formula  space group  system  method  remark  ΔE$_f$ [eV per atom]  experiment
Al2Si2SO5  Cm  -  HSE06 hybrid DFT  -  -2.41  -
YMoN$_3$  Ama2  -  r2SCAN+SOC  doubtful: it includes the strain energy of another functional's geometry  -1.09  -
B2NP  P-4m2  -  DFT (PBEsol)  -  -0.44  -
ordered CaAl$_{3.5}$Ga$_{0.5}$  C222  -  r2SCAN meta-GGA  -  -0.24  -
MgCd2Hg2S5  I-4m2  -  HSE06 hybrid DFT  -  -0.72  -
TiCo$_2$Al  Imm2  -  PET-OMat-S (machine-learned potential)  -  -0.42  TiCo2Al (Fm-3m): formation enthalpy = -220 kJ/mol (powder, 298 K, high-temperature direct synthesis calorimetry)
Hf$_3$WPd$_4$Si$_4$  Pm  -  HSE06 hybrid DFT  -  -0.87  -
CoNi$_4$Al$_5$  C2/m  -  DFT (PBEsol)  -  -0.65  -
K$_2$TeI$_2$Br$_2$  Fmmm  -  PBEsol+D3  -  -1.37  -
InTe-I  -  -  r2SCAN meta-GGA  -  -0.39  formation enthalpy = -17.2 kcal/mol, or -0.373 eV/atom (298 K)
Pt$_2$NiCu$_3$  C2/m  -  DFT-LDA  doubtful: it includes the strain energy of another functional's geometry  -0.10  -
Zr$_2$TiPt$_4$Si$_4$  Immm  -  r2SCAN meta-GGA  -  -0.99  -
In$_3$GaAl$_2$Te$_6$  Cm  -  r2SCAN+D3(BJ)  -  -0.43  -
Mo$_3$RuGe$_4$  R3  -  r2SCAN meta-GGA  -  -0.10  -
RhCu  I41/amd  -  mBEEF  doubtful: it includes the strain energy of another functional's geometry  0.07  -
TaRh$_2$Ni  I4/mmm  -  mBEEF  doubtful: it includes the strain energy of another functional's geometry  -0.46  -
LuCuSi  P6$_3$/mmc  -  optB88-vdW  doubtful: it includes the strain energy of another functional's geometry  -0.59  -
AuAlS$_2$  P2/c  -  r2SCAN meta-GGA  -  -0.83  -
In2Al3P2As3  Imm2  -  HSE06 hybrid DFT  -  -0.52  -
Co$_4$Al$_2$SiGe$_3$  Cm  -  r2SCAN meta-GGA  -  -0.27  -
ordered HfSe$_{1.25}$Te$_{0.75}$  Pm  atomically thin sheet, 1-layer slab  DFT-LDA  doubtful: it includes the strain energy of another functional's geometry  -1.07  -
MgAgBi  P4/nmm  -  DFT (PBEsol)  -  -0.15  -
CdHg$_2$Se$_3$  Cc  -  r2SCAN meta-GGA  -  -0.41  -
LiHg2GaTe4  I-42m  -  HSE06 hybrid DFT  -  -0.51  -